First-principles data

formula & space group & case & observed & theory & remark & calculated direct band gap [eV] \\
\hline
ordered Ga0.75Al0.25P & Pmm2 & +3.38% shear strain between [100] and [010] & - & GGA-PBE & - & 1.542 \\
In2PBr & - & sheet, -1.2% biaxial strain in its plane & - & GGA-PBEsol & - & 1.003 \\
wurtzite BeTe & P63mc & - & BeTe (zinc blende, F-43m): smallest direct gap = 4.1 eV (300 K, optical reflection) & GW (G0W0 from PBE) & - & 3.792 \\
NaLaHfPbO6 & F-43m & - & - & r²SCAN & - & 3.325 \\
NbAlO4 & P-4m2 & at 20 GPa & - & PBE0@PBE & - & 5.105 \\
CdSnO3 & R32 & -1.5% biaxial strain in the (0001) plane & unstrained CdSnO3 (Pnma): optical gap = 3.0 eV (at an unstated temperature) & r²SCAN & - & 1.331 \\
ZrHf2SiO8 & Pmm2 & on the lattice of Hf2ZrTiO8 & - & HSEsol & - & 2.821 \\
MgGeTe3 & Pm & - & - & PBE0 & doubtful: the step to a band edge, which was taken from another method's bands, may not hold here & 1.602 \\
LiBiO3 & R-3c & at 2 GPa & LiBiO3 (Pccn) at ambient pressure: optical gap = 1.7 eV (diffuse reflectance) & HSE06+D3(BJ) & - & 1.869 \\
SnS2 & I-42d & - & SnS2 (CdI2 type, P-3m1): smallest direct gap = 2.88 eV (single crystal, forbidden direct transitions, optical absorption) & GW (G0W0 from PBE) & - & 2.655 \\
SnSi5 & P3m1 & at 3 GPa & - & HSE06 & - & 1.091 \\
SnTe & Pnma & - & SnTe (rock-salt, Fm-3m): band gap = 0.3 eV (0 K, direct) & r²SCAN+rVV10 & doubtful & 0.716 \\